When AuBaPSr [F-43m, #216] is calculated with GGA-PBEsol, the elastic constant C44 is 20.99 GPa, the Poisson's ratio from the Hill-averaged bulk and shear moduli is 0.267, the speed of sound (longitudinal, polycrystalline) is 3.444 km s⁻¹, the polycrystalline transverse sound velocity is 1.942 km s⁻¹ and the Debye temperature derived from elastic moduli is 213.7 K.

When Mg3Y2Hf [P4/mmm] is calculated with PET-OMAD-S (machine-learned potential), the elastic constant C44 is 49.75 GPa and the Poisson's ratio from the Hill-averaged bulk and shear moduli is 0.283.

We ran PET-MAD-S 1.6 (machine-learned potential) on Ag2Ir5 [I4/mmm, #139] and found that its elastic constant C44 is 97.42 GPa, its Poisson's ratio from the Hill-averaged bulk and shear moduli is 0.270, its speed of sound (longitudinal, polycrystalline) is 4.244 km s⁻¹, its polycrystalline transverse sound velocity is 2.382 km s⁻¹ and its Debye temperature derived from elastic moduli is 319.4 K.

As measured, CNNbTi (alloy, Fm-3m) has a Poisson's ratio of 0.22 (sound velocity). We ran PET-OMat-S (machine-learned potential) on CNNbTi [P-6m2, #187] and found that its elastic constant C44 is 119.6 GPa, its Poisson's ratio from the Hill-averaged bulk and shear moduli is 0.266, its speed of sound (longitudinal, polycrystalline) is 8.291 km s⁻¹, its polycrystalline transverse sound velocity is 4.679 km s⁻¹ and its Debye temperature derived from elastic moduli is 696.2 K.

We ran PET-OMAD-S (machine-learned potential) on B7N4P3 [I-4m2, #119] and found that its elastic constant C44 is 248.5 GPa, its Poisson's ratio from the Hill-averaged bulk and shear moduli is 0.170, its hardness (Vickers, empirical estimate) is 31.87 GPa, its speed of sound (longitudinal, polycrystalline) is 12.67 km s⁻¹, its polycrystalline transverse sound velocity is 7.990 km s⁻¹ and its Debye temperature derived from elastic moduli is 1306 K.

When Br2Cl4Cs2Pb [I4/mmm, #139] is calculated with PET-MAD-S 1.6 (machine-learned potential), the elastic constant C44 is 8.46 GPa, the Poisson's ratio from the Hill-averaged bulk and shear moduli is 0.274, the speed of sound (longitudinal, polycrystalline) is 2.196 km s⁻¹, the polycrystalline transverse sound velocity is 1.226 km s⁻¹ and the Debye temperature derived from elastic moduli is 125.1 K.

When AgBiPb [P63mc, #186] is calculated with PET-OMAD-S (machine-learned potential), the elastic constant C44 is 18.54 GPa, the Poisson's ratio from the Hill-averaged bulk and shear moduli is 0.397, the speed of sound (longitudinal, polycrystalline) is 2.390 km s⁻¹, the polycrystalline transverse sound velocity is 0.987 km s⁻¹ and the Debye temperature derived from elastic moduli is 110.5 K.

We ran PET-MAD-S 1.6 (machine-learned potential) on Ga3Al2P4As [R3m] and found that its elastic constant C44 is 40.69 GPa, its Poisson's ratio from the Hill-averaged bulk and shear moduli is 0.246, its hardness (Vickers, empirical estimate) is 7.022 GPa, its speed of sound (longitudinal, polycrystalline) is 6.122 km s⁻¹, its polycrystalline transverse sound velocity is 3.553 km s⁻¹ and its Debye temperature derived from elastic moduli is 426.7 K.

We ran PET-OMAD-S (machine-learned potential) on HfN2Ta [P-3m1, #164] and found that its elastic constant C44 is 151.8 GPa, its Poisson's ratio from the Hill-averaged bulk and shear moduli is 0.270, its speed of sound (longitudinal, polycrystalline) is 5.798 km s⁻¹, its polycrystalline transverse sound velocity is 3.256 km s⁻¹ and its Debye temperature derived from elastic moduli is 482.7 K.

We ran SevenNet-l3i5 (machine-learned potential) on AlBiO6Zn2 [R3, #146] and found that its elastic constant C44 is 61.21 GPa, its Poisson's ratio from the Hill-averaged bulk and shear moduli is 0.319, its speed of sound (longitudinal, polycrystalline) is 6.101 km s⁻¹, its polycrystalline transverse sound velocity is 3.145 km s⁻¹ and its Debye temperature derived from elastic moduli is 469.3 K.

When CrMo3TaZr [R3m, #160] is calculated with HSE, the elastic constant C44 is 66.41 GPa, the Poisson's ratio from the Hill-averaged bulk and shear moduli is 0.352, the speed of sound (longitudinal, polycrystalline) is 5.704 km s⁻¹, the polycrystalline transverse sound velocity is 2.724 km s⁻¹ and the Debye temperature derived from elastic moduli is 357.6 K.

When CaLiZrIn [F-43m] is calculated with GGA-PBEsol, the elastic constant C44 is 44.84 GPa, the Poisson's ratio from the Hill-averaged bulk and shear moduli is 0.248, the speed of sound (longitudinal, polycrystalline) is 4.605 km s⁻¹, the polycrystalline transverse sound velocity is 2.664 km s⁻¹ and the Debye temperature derived from elastic moduli is 308.8 K.

We ran GGA-PBEsol on AuCu3-type YTl3 [Pm-3m] and found that its elastic constant C44 is 25.06 GPa, its Poisson's ratio from the Hill-averaged bulk and shear moduli is 0.337, its speed of sound (longitudinal, polycrystalline) is 2.734 km s⁻¹, its polycrystalline transverse sound velocity is 1.354 km s⁻¹ and its Debye temperature derived from elastic moduli is 153.7 K.

We ran PET-OMat-S (machine-learned potential) on CuHfSc4 [P4/mmm, #123] and found that its elastic constant C44 is 39.79 GPa, its Poisson's ratio from the Hill-averaged bulk and shear moduli is 0.303, its speed of sound (longitudinal, polycrystalline) is 4.393 km s⁻¹, its polycrystalline transverse sound velocity is 2.335 km s⁻¹ and its Debye temperature derived from elastic moduli is 277.9 K.

We ran PET-OMAD-S (machine-learned potential) on LiNSeSr2 [P4/mmm, #123] and found that its elastic constant C44 is 31.96 GPa, its Poisson's ratio from the Hill-averaged bulk and shear moduli is 0.184, its speed of sound (longitudinal, polycrystalline) is 5.192 km s⁻¹, its polycrystalline transverse sound velocity is 3.231 km s⁻¹ and its Debye temperature derived from elastic moduli is 383.8 K.

We ran GGA-PBEsol on GeLa4S2Si [I-4m2, #119] and found that its elastic constant C44 is 24.20 GPa, its Poisson's ratio from the Hill-averaged bulk and shear moduli is 0.267, its speed of sound (longitudinal, polycrystalline) is 4.680 km s⁻¹, its polycrystalline transverse sound velocity is 2.639 km s⁻¹ and its Debye temperature derived from elastic moduli is 291.8 K.

We ran PET-OMat-S (machine-learned potential) on magnesium indium telluride [P-42m, #111] and found that its elastic constant C44 is 14.91 GPa, its Poisson's ratio from the Hill-averaged bulk and shear moduli is 0.279, its speed of sound (longitudinal, polycrystalline) is 2.726 km s⁻¹, its polycrystalline transverse sound velocity is 1.510 km s⁻¹ and its Debye temperature derived from elastic moduli is 150.5 K.

We ran PET-OMat-S (machine-learned potential) on AgGaNi2 [P4/mmm, #123] and found that its elastic constant C44 is 86.94 GPa, its Poisson's ratio from the Hill-averaged bulk and shear moduli is 0.315, its speed of sound (longitudinal, polycrystalline) is 4.920 km s⁻¹, its polycrystalline transverse sound velocity is 2.556 km s⁻¹ and its Debye temperature derived from elastic moduli is 360.1 K.

When AsC2GaTi4 [P-6m2, #187] is calculated with PET-OMAD-S (machine-learned potential), the elastic constant C44 is 121.5 GPa, the Poisson's ratio from the Hill-averaged bulk and shear moduli is 0.234, the speed of sound (longitudinal, polycrystalline) is 6.962 km s⁻¹, the polycrystalline transverse sound velocity is 4.104 km s⁻¹ and the Debye temperature derived from elastic moduli is 573.8 K.

When Co4Ge2Ni3 [P-3m1, #164] is calculated with r²SCAN (remark: doubtful), the elastic constant C44 is 57.22 GPa, the Poisson's ratio from the Hill-averaged bulk and shear moduli is 0.352, the speed of sound (longitudinal, polycrystalline) is 5.399 km s⁻¹, the polycrystalline transverse sound velocity is 2.580 km s⁻¹ and the Debye temperature derived from elastic moduli is 385.8 K.

We ran PET-MAD-S 1.6 (machine-learned potential) on Al3GaIn3Sb7 [R3m, #160] and found that its elastic constant C44 is 21.15 GPa, its Poisson's ratio from the Hill-averaged bulk and shear moduli is 0.282, its hardness (Vickers, empirical estimate) is 3.587 GPa, its speed of sound (longitudinal, polycrystalline) is 3.941 km s⁻¹, its polycrystalline transverse sound velocity is 2.171 km s⁻¹ and its Debye temperature derived from elastic moduli is 227.6 K.

When Al4RuSc5 [P4/mmm, #123] is calculated with PET-MAD-S 1.6 (machine-learned potential), the elastic constant C44 is 81.11 GPa, the Poisson's ratio from the Hill-averaged bulk and shear moduli is 0.228, the speed of sound (longitudinal, polycrystalline) is 6.415 km s⁻¹, the polycrystalline transverse sound velocity is 3.809 km s⁻¹ and the Debye temperature derived from elastic moduli is 473.9 K.

We ran PET-OMAD-S (machine-learned potential) on CuPtW [P-6m2, #187] and found that its elastic constant C44 is 59.69 GPa, its Poisson's ratio from the Hill-averaged bulk and shear moduli is 0.333, its speed of sound (longitudinal, polycrystalline) is 4.721 km s⁻¹, its polycrystalline transverse sound velocity is 2.363 km s⁻¹ and its Debye temperature derived from elastic moduli is 327.9 K.

When AlAs4In4Sb [R3m, #160] is calculated with PET-MAD-S 1.6 (machine-learned potential), the elastic constant C44 is 22.51 GPa, the Poisson's ratio from the Hill-averaged bulk and shear moduli is 0.302, the hardness (Vickers, empirical estimate) is 3.781 GPa, the speed of sound (longitudinal, polycrystalline) is 4.083 km s⁻¹, the polycrystalline transverse sound velocity is 2.174 km s⁻¹ and the Debye temperature derived from elastic moduli is 236.9 K.